Calculated properties

According to WC, a 2D sheet of nickel oxide (NiO₂) (isotropic in-plane strain of +1.5%) has a wavenumber of the lowest-lying optical phonon at the Brillouin zone centre (negative if imaginary) of 483.1 cm-1.
According to PBEsol, monoclinic bismuth iron aluminum oxide (Bi₂FeAlO₆) (C2/m, monoclinic) has a lattice parameter a of 5.473 angstrom, a lattice parameter b of 5.307 angstrom, a lattice constant c of 7.598 angstrom, a density of 8.981 g cm⁻³, a mean nearest-neighbour distance of 1.967 angstrom and a β (conventional cell) of 90.34 degrees.
At the PBEsol level, cubic Co-Pd-Zn-In compound CoPdZnIn (F4̄3m, cubic) (at 4 GPa) shows a total magnetic moment per atom of 0.23 μB/atom.
According to CHGNet 0.3.0 (machine-learned potential), orthorhombic titanium vanadium oxide (Ti₃VO₈) (Immm, orthorhombic) (+0.5% [010] uniaxial strain) has a mean atomic volume of 10.6 Å3/atom.
According to PET-MAD-S 1.6 (machine-learned potential), cubic bismuth titanium oxide (BiTiO₃) (Pm3̄m, cubic) has a mean atomic volume of 12.1 Å3/atom.
At the PBEsol level, a 2D sheet of lead chloride (PbCl₂) (isotropic in-plane strain of +1.5%) (remark: without LO-TO splitting) shows a highest-frequency Γ mode without LO–TO splitting of 178 cm-1.
At the PET-OMat-S (machine-learned potential) level, MgTe (F-43m) shows a mean atomic volume of 34.5 Å3/atom. Experimentally, MgTe (P63mc) has a volume of 33.00 Å³/atom (diffraction).
At the Tersoff (force field) level, R8 Ge ((112̄0) plane strained biaxially by -1.5%) (remark: doubtful: the reference from which the result counts may be unsound) shows an E(ε) − E(0) of 28.05 meV per atom.
According to PBE+D3(BJ), monoclinic zirconium titanium tin sulfide (ZrTiSn₂S₈) (P2/m, monoclinic) has an electronic DOS in a window of about ±0.4 eV centered on the Fermi energy of 0.149 states/eV per atom.
According to SevenNet-l3i5 (machine-learned potential), Ni9Pt2Pd (P4/mmm) (remark: without LO-TO splitting) has a highest-frequency Γ mode without LO–TO splitting of 237 cm-1.
According to PBE, tetragonal HfSiS (P4/nmm, tetragonal) has a c44 of 92.09 GPa, an isotropic Poisson ratio (VRH) of 0.227, an aggregate compressional wave velocity VP of 5.774 km s⁻¹, a polycrystalline transverse sound velocity of 3.433 km s⁻¹ and a Debye temperature from elastic constants of 442.0 K.
At the PBE level, HfZrSi2O8 (I-4m2) (+3% uniaxial strain along [001], other dimensions held) shows an E(ε) − E(0) of 12.31 meV per atom and a longitudinal stress in uniaxial tension (+) or compression (−) of 11.81 GPa.
At the PBEsol level, α-CoSO₄ (ferromagnetic order) shows a total magnetic moment per atom of 0.50 μB/atom.
At the r2SCAN level, Cu2NF (P-4m2) (at 5 GPa) shows a lattice parameter a of 2.836 angstrom, a lattice constant c of 5.535 angstrom, a density of 5.971 g cm⁻³, a mean nearest-neighbour distance of 1.920 angstrom, a shortest center-to-vertex distance in the F coordination polyhedron of 2.119 angstrom and a longest F–neighbour distance in the first coordination sphere of 2.119 angstrom.
According to PBE, rhombohedral KGdSeTe (R3m, rhombohedral) ((0001) plane strained biaxially by +2.25%, remaining dimensions unchanged) has a mean nearest-neighbour distance of 3.143 angstrom, a shortest center-to-vertex distance in the Gd coordination polyhedron of 2.981 angstrom and a longest Gd–neighbour distance in the first coordination sphere of 3.151 angstrom.
According to TPSS, trigonal hafnium titanium nitride (HfTi₂N₃) (P3̄m1, trigonal) (remark: doubtful: it includes the strain energy of another functional's geometry) has an E_f of -1.81 eV atom⁻¹.
At the BLYP level, wilkmanite (Ni₃Se₄) ((010) plane strained biaxially by +4.5%, remaining dimensions unchanged) shows an electronic DOS in a window of about ±0.2 eV centered on the Fermi energy of 0.795 states/eV per atom, an E(ε) − E(0) of 30.66 meV per atom and a ⟨σ∥⟩ (tension positive) of 4.851 GPa.
According to PET-OMAD-S+D3(BJ) (machine-learned potential), trigonal Al₂AsSb (P3m1, trigonal) (+1% [11̄00] uniaxial strain) has an E(ε) − E(0) of 0.650 meV per atom and a longitudinal stress in uniaxial tension (+) or compression (−) of 0.811 GPa.
At the PET-OMat-S (machine-learned potential) level, trigonal Hg₆SSe₂Te₃ (P3m1, trigonal) shows a wavenumber of the lowest-lying optical phonon at the Brillouin zone centre (negative if imaginary) of 14.52 cm-1.
At the r2SCAN+D3(BJ) level, trigonal Ge₄Si₅C₃ (P3m1, trigonal) (at 2 GPa) shows a dilatation ΔV/V of -1.955 %.
At the PBE level, rhombohedral lithium aluminum telluride (LiAlTe₂) (R3m, rhombohedral) shows a wavenumber of the lowest-lying optical phonon at the Brillouin zone centre (negative if imaginary) of 40.18 cm-1.
At the PBE level, cubic perovskite KMgH₃ ((001) plane strained biaxially by +1.5%) shows an E(ε) − E(0) of 1.323 meV per atom and a ⟨σ∥⟩ (tension positive) of 1.051 GPa.
According to PBEsol, CaCu5-type LaCo₅ (P6/mmm, hexagonal) ((112̄0) plane strained biaxially by -1.2%) has a mean atomic volume of 13.7 Å3/atom. In the lab, unstrained LaCo5 (P6/mmm) shows a volume of 14.96 Å³/atom (diffraction).
According to HSE06@PBE, HfSnS4 (P-3m1) (+1% uniaxial strain along [11-20], other dimensions held) has a calculated lowest direct band-gap energy E_dir of 2.552 eV.
At the PBEsol level, tetragonal Ag₅FCl₄ (I4/mmm, tetragonal) ((100) plane strained biaxially by +3%, remaining dimensions unchanged) shows an E(ε) − E(0) of 11.78 meV per atom and a ⟨σ∥⟩ (tension positive) of 3.005 GPa.
At the r2SCAN level, CoPtNi2Si4 (Pm) shows an electronic DOS in a window of about ±0.2 eV centered on the Fermi energy of 0.279 states/eV per atom.
At the r2SCAN+rVV10 level, monoclinic Y₂O₃ shows a calculated band gap Eg of 4.60 eV. Experimentally, Y2O3 (bixbyite, Ia-3) has a band gap of 5.5 eV.
At the PBEsol level, ScLuO3 (R3) (remark: doubtful: it includes the strain energy of another functional's geometry) shows an E_f of -3.61 eV atom⁻¹.
At the LDA level, monoclinic magnesium cadmium oxide (Mg₂CdO₃) (C2/m, monoclinic) ((100) plane strained biaxially by +1.5%) shows an E(ε) − E(0) of 4.409 meV per atom and a ⟨σ∥⟩ (tension positive) of 4.390 GPa.
At the RPBE level, trigonal HfSi₃O₈ (P3, trigonal) shows an electron effective mass of 0.91 m_0.
At the PBEsol level, orthorhombic zirconium titanium oxide (Zr₃TiO₈) (C222, orthorhombic) ((100) plane strained biaxially by -1.5%) shows an E(ε) − E(0) of 3.622 meV per atom and a ⟨σ∥⟩ (tension positive) of -2.700 GPa.
At the PBEsol level, orthorhombic copper chromium tin sulfide (CuCrSnS₄) (Imma, orthorhombic) (+3% shear deformation between [100] and [001]) shows a total magnetic moment per atom of 0.00 μB/atom.